* AlAgPtRh [F-43m, no. 216]: r2SCAN-L calculated energy gap 0.00 eV
* CoHfLiGe [F-43m, no. 216], lattice fixed to that of LiHfIrGe: hybrid DFT (HSE06) calculated energy gap 1.58 eV
* Zn4BeS5 [R3m, no. 160]: hybrid DFT (HSE06) calculated energy gap 3.73 eV
* Se [C2221, no. 20]: HSE06+D3(BJ) calculated energy gap 1.62 eV; vs experiment: Se (P3121): band gap = 1.79 eV
* Cu2RhAl3 [P4/mmm]: LDA+SOC calculated energy gap 0.00 eV
* NaHg2GaS4 [Fmm2]: BEEF-vdW calculated energy gap 0.95 eV
* AlNi5Se2 [I4/mmm, no. 139], (001) biaxial strain, ε = +0.75%: vdW-DF-cx calculated energy gap 0.00 eV
* Cu3CeB [Pm-3m, no. 221], lattice fixed to that of CeRh3B: DFT (LDA) calculated energy gap 0.00 eV
* Na2H4AlO4Cl [P4/nmm, no. 129]: evGW0@r2SCAN calculated energy gap 8.28 eV
* Pt4S [P-421c, no. 114], at a pressure of 10 GPa: HSEsol calculated energy gap 0.00 eV
* Hg5MgTe6 [P3m1, no. 156], under uniaxial strain of +1.5% in the [11-20] direction, other dimensions fixed: hybrid DFT (HSE06) calculated energy gap 0.19 eV
* SiC2N4 [Pn-3m, no. 224]: hybrid DFT (HSE06) calculated energy gap 5.59 eV
* Zr6AlGa2N3 [C2/m]: DFT (r2SCAN) calculated energy gap 0.00 eV
* Ge3Si4C3 [R3m, no. 160]: rMS-RPBEl calculated energy gap 0.00 eV
* MgZnO2 [Cm], -1.6% biaxial strain in the (001) plane: HSE06@PBE calculated energy gap 3.67 eV; vs experiment: Mg0.5Zn0.5O (alloy): band gap = 4.5 eV (film)
* ZnMg5Se3Te3 [P3m1, no. 156], (11-20) biaxial strain, ε = -0.75%: TPSSh calculated energy gap 2.51 eV
* GaAlIn3PAs4 [C2, no. 5], (100) biaxial strain, ε = -3%: DFT (r2SCAN) calculated energy gap 0.85 eV
* Zn4CoMn [Immm, no. 71]: hybrid DFT (HSE06) calculated energy gap 0.00 eV
* C4H6N4O3Se2 [P-1]: DD-RSH-CAM calculated energy gap 6.19 eV
* CdSiO3 [R-3, no. 148]: QSGW calculated energy gap 5.46 eV; vs experiment: CdSiO3 (P21/c): band gap = 5.1 eV (powder, 10 K, synchrotron UV-VUV luminescence excitation edge)
* C36H30N4 [P-1], at 2 GPa: DFT (LDA) calculated energy gap 0.78 eV
* Ru2FeAl [Fm-3m], +1.6% biaxial strain in the (110) plane, other dimensions held: hybrid DFT (HSE06) (remark: not the ground state) calculated energy gap 0.00 eV
* InAgTeS [I212121, no. 24], +2% axial strain in the [100] direction: HSE06@PBE calculated energy gap 1.08 eV
* Pt2Sn3S10 [P-3m1, no. 164]: HSE06+D3(BJ) calculated energy gap 1.16 eV
* CaCo2Sn2 [I4/mmm]: DFT (LDA) calculated energy gap 0.00 eV
* Mn5Co [P-62m]: WC calculated energy gap 0.00 eV
* MgZr4N5 [Immm], -1.5% biaxial strain in the (001) plane: BEEF-vdW calculated energy gap 0.00 eV
* AgNi4Se8 [F-43m, no. 216]: DFT-PBEsol calculated energy gap 0.00 eV
* chalcopyrite InCuTe2, -0.75% axial strain in the [001] direction: hybrid DFT (HSE06) calculated energy gap 1.04 eV; vs experiment: unstrained InCuTe2 (I-42d): band gap = 0.95 eV
* C4H11NO2S [Pmn21], +3.38% shear strain between [100] and [001]: HSE06+D3 calculated energy gap 7.79 eV
* CaSrCsO6Cl [R3, no. 146]: DSH calculated energy gap 5.36 eV
* Al7Lu3 [Cmmm, no. 65]: hybrid DFT (HSE06) calculated energy gap 0.00 eV